{"compound": "AcSBr", "space_group": "P4/nmm", "method": "r2SCAN meta-GGA", "static dielectric constant ε0": 12.0}
{"compound": "Ga4Te3Se3", "space_group": "P1", "system": "at 8 GPa", "method": "r2SCAN meta-GGA", "static dielectric constant ε0": 12.4}
{"compound": "LiNbOsPb", "space_group": "F-43m", "system": "at the lattice parameters of LiNbOsSn", "method": "DFT (PBEsol)", "static dielectric constant ε0": 45.8}
{"compound": "InGaTe5", "space_group": "I-4", "method": "DFT (PBEsol)", "remark": "doubtful", "static dielectric constant ε0": 25.8}
{"compound": "YCd2AsO6", "space_group": "R3", "method": "DFT (PBEsol)", "static dielectric constant ε0": 20.5}
{"compound": "phenacite-type Ge3N4", "system": "-2% biaxial strain parallel to (10-10)", "method": "r2SCAN meta-GGA", "static dielectric constant ε0": 9.4, "experiment": "Ge3N4 (amorphous): static permittivity = 8 (film, vapor deposited, average over growth temperatures)"}
{"compound": "K4SeSO6", "space_group": "P3m1", "method": "r2SCAN meta-GGA", "static dielectric constant ε0": 8.2}
{"compound": "18R-ZnS", "method": "DFT (PBEsol)", "static dielectric constant ε0": 8.9, "experiment": "ZnS (F-43m): static permittivity = 8.32 (experimental value quoted from earlier work)"}
{"compound": "α-Li2O", "system": "+1.6% biaxial strain parallel to (110)", "method": "AM05", "static dielectric constant ε0": 8.0, "experiment": "unstrained Li2O (Fm-3m): static permittivity = 8.8 (polycrystal, 298 K)"}
{"compound": "Rb2MgGeTe4", "space_group": "I-42m", "system": "-0.8% biaxial strain parallel to (100)", "method": "DFT (PBEsol)", "remark": "doubtful", "static dielectric constant ε0": 10.1}
{"compound": "TlHSiF6", "space_group": "P1", "method": "DFT (PBEsol)", "static dielectric constant ε0": 6.9}
{"compound": "Ba3MoO6", "space_group": "C2/m", "method": "r²SCAN+D3(BJ)", "static dielectric constant ε0": 34.9}
{"compound": "PbCdTe2", "space_group": "Pmc21", "method": "DFT (PBEsol)", "static dielectric constant ε0": 13.4}
{"compound": "Cs2RbKS2", "space_group": "P-4m2", "method": "DFT (PBEsol)", "static dielectric constant ε0": 7.1}
{"compound": "KPtO6I", "space_group": "P312", "system": "(11-20) plane strained biaxially by +1.5%, remaining dimensions unchanged", "method": "DFT (PBEsol)", "static dielectric constant ε0": 7.7}
{"compound": "CsInCl2", "space_group": "C2/c", "method": "r2SCAN meta-GGA", "static dielectric constant ε0": 11.2}
{"compound": "Ba3In2O6", "space_group": "I4/mmm", "system": "-1% [110] uniaxial strain", "method": "r2SCAN meta-GGA", "static dielectric constant ε0": 21.5}
{"compound": "Ca3SiO5", "space_group": "P-43m", "method": "DFT (PBEsol)", "static dielectric constant ε0": 10.7}
{"compound": "Mg3BeSTe3", "space_group": "R3m", "method": "DFT (PBEsol)", "static dielectric constant ε0": 8.5}
{"compound": "Ca6TiO8", "space_group": "Fm-3m", "method": "DFT (PBEsol)", "static dielectric constant ε0": 16.5}
{"compound": "SrCaNBr", "space_group": "R-3m", "method": "DFT (PBEsol)", "static dielectric constant ε0": 14.6}
{"compound": "GeSiC2", "space_group": "P-4m2", "system": "at 8 GPa", "method": "DFT (PBEsol)", "static dielectric constant ε0": 10.5}
{"compound": "Sr2PdSe", "space_group": "R-3m", "method": "DFT (PBEsol)", "remark": "doubtful", "static dielectric constant ε0": 18.3}
{"compound": "Ba4SSe3", "space_group": "P4/mmm", "method": "DFT (PBEsol)", "static dielectric constant ε0": 14.6}